With r2SCAN+SOC, we obtain for Cu1 Pd1 Sn4 (#123) an E_f of -0.12 eV/atom.

Calculations on Cu1 Ge1 P1 Se1 (#160) with r2SCAN yield a theoretical energy gap of 0.00 eV.

With r2SCAN+D3(BJ), we obtain for C₁₀H₁₀F₆IN₂P (#12) (remark: doubtful: two programs disagree under rVV10) a unit-cell parameter b of 6.578 angstrom. Measurements on it find a = 13.683, b = 6.749, c = 8.405 Å (single crystal, 170 K, single-crystal X-ray diffraction, on the paper's own axes).

With r2SCAN, we obtain for F3 In1 K1 (#148) a G_VRH of 8.33 GPa, a VRH Young's modulus of 23.16 GPa, a single-crystal elastic constant C11 of 63.18 GPa, a single-crystal elastic constant C12 of 40.56 GPa and a single-crystal elastic constant C13 of 22.26 GPa.

With PET-OMAD-S (machine-learned potential), we obtain for Al2 Ca2 Zn5 (#123) a lowest zone-centre optic mode frequency (negative when imaginary) of -50.53 1/cm.

Calculations on La5TiSe4 (I4/m) with PBEsol yield an E_f of -1.36 eV/atom.

Calculations on Ag1 O6 Os1 Ta1 (#149) ((0001) plane strained biaxially by +2%, remaining dimensions unchanged) with LDA yield a theoretical energy gap of 0.00 eV.

Calculations on GaAl2C (R-3m) with LDA yield a theoretical energy gap of 0.00 eV.